{"formula": "Br2H4MnO2", "sg": "C2/m", "xc": "r²SCAN", "remark": "not the ground state", "V/N [Å3/atom]": 15}
{"formula": "scandium niobium vanadium boride (ScNb2VB4)", "sg": "P1", "case": "ordered, space group P1, 50% unlike pairs", "xc": "SevenNet-0 (machine-learned potential)", "V/N [Å3/atom]": 11}
{"formula": "O2Se", "sg": "Pmc2_1", "xc": "PBE+D3", "V/N [Å3/atom]": 15, "experiment": "O2Se (P42/mbc): volume = 14.75 Å³/atom (286 K, diffraction)"}
{"formula": "indium gallium aluminum nitride (InGa3Al2N6)", "sg": "P3m1", "xc": "r²SCAN", "V/N [Å3/atom]": 12}
{"formula": "hafnium zirconium oxide (HfZrO4)", "sg": "P-4m2", "xc": "GGA-PBEsol", "V/N [Å3/atom]": 11}
{"formula": "GeNi3PtSi3", "sg": "Pm", "case": "(001) in-plane biaxial strain of +1%", "xc": "GGA-PBEsol", "V/N [Å3/atom]": 13}
{"formula": "Ga8P7As", "sg": "R3", "case": "+2% biaxial strain in the (0001) plane", "xc": "GFN1-xTB (tight binding)", "V/N [Å3/atom]": 22}
{"formula": "potassium iron arsenide (KFe2As2)", "sg": "I4/mmm", "case": "under uniaxial strain of +0.5% in the [100] direction", "xc": "SevenNet-0 (machine-learned potential)", "V/N [Å3/atom]": 20}
{"formula": "strontium hafnium tin oxide (Sr2HfSnO6)", "sg": "I4/m", "case": "(001) in-plane biaxial strain of -1%", "xc": "SevenNet-0 (machine-learned potential)", "V/N [Å3/atom]": 14}
{"formula": "gallium aluminum antimonide (Ga2AlSb3)", "sg": "Imm2", "case": "under uniaxial strain of +3% in the [100] direction", "xc": "vdW-DF-cx", "V/N [Å3/atom]": 30}
{"formula": "barium aluminum silicide (Ba3Al2Si2)", "sg": "Immm", "case": "(100) in-plane biaxial strain of +1.5%", "xc": "GGA-PBEsol", "V/N [Å3/atom]": 31, "experiment": "unstrained Ba3Al2Si2 (Immm): volume = 29.86 Å³/atom (diffraction)"}
{"formula": "fluorite-type AuIn2", "xc": "MACE-MPA-0 (machine-learned potential)", "V/N [Å3/atom]": 25, "experiment": "volume = 22.91 Å³/atom (diffraction)"}
{"formula": "21R-SiC", "sg": "R3m", "case": "-1% biaxial strain in the (0001) plane", "xc": "GFN1-xTB (tight binding)", "V/N [Å3/atom]": 11, "experiment": "unstrained SiC (P3m1): volume = 10.35 Å³/atom (diffraction)"}
{"formula": "B2 AlNi", "sg": "Pm-3m", "xc": "GGA-PBE", "V/N [Å3/atom]": 12, "experiment": "volume = 11.96 Å³/atom (diffraction)"}
{"formula": "barium lead zirconium oxide (BaPbZr2O6)", "sg": "P4/mmm", "xc": "PET-MAD-S 1.6 (machine-learned potential)", "V/N [Å3/atom]": 15}
{"formula": "CsAu", "sg": "Pm-3m", "case": "-2.25% uniaxial strain along [111]", "xc": "LDA", "V/N [Å3/atom]": 33, "experiment": "unstrained CsAu (Pm-3m): volume = 38.71 Å³/atom (diffraction)"}
{"formula": "Sr2AlNbO6", "sg": "P4/mmm", "case": "+0.8% biaxial strain in the (001) plane", "xc": "LDA", "V/N [Å3/atom]": 12}
{"formula": "tantalum carbide (Ta4C5)", "sg": "I4/m", "case": "(001) in-plane biaxial strain of +2%", "xc": "SevenNet-l3i5 (machine-learned potential)", "V/N [Å3/atom]": 13}
{"formula": "tetragonal BaO3Ti", "sg": "P4mm", "case": "(001) in-plane biaxial strain of -1%", "xc": "CHGNet 0.3.0+D3(BJ) (machine-learned potential)", "V/N [Å3/atom]": 13, "experiment": "unstrained BaO3Ti (P4mm): volume = 12.85 Å³/atom (diffraction)"}
{"formula": "CGaMo2 MAX phase", "xc": "rVV10", "V/N [Å3/atom]": 14}
{"formula": "ZrSi2C2Sn", "sg": "Imm2", "xc": "GGA-PBE", "V/N [Å3/atom]": 16}
{"formula": "magnesium zinc oxide (MgZnO2)", "sg": "P3m1", "case": "ordered, space group P3m1, 25% unlike pairs", "xc": "PET-OMAD-S (machine-learned potential)", "V/N [Å3/atom]": 12}
{"formula": "yttrium indium nitride (YInN2)", "sg": "R-3m", "case": "at a pressure of 4.5 GPa", "xc": "PET-MAD-S 1.6+D3(BJ) (machine-learned potential)", "V/N [Å3/atom]": 13}
{"formula": "scandium indium oxide (ScInO3)", "sg": "R3c", "xc": "r²SCAN", "V/N [Å3/atom]": 12}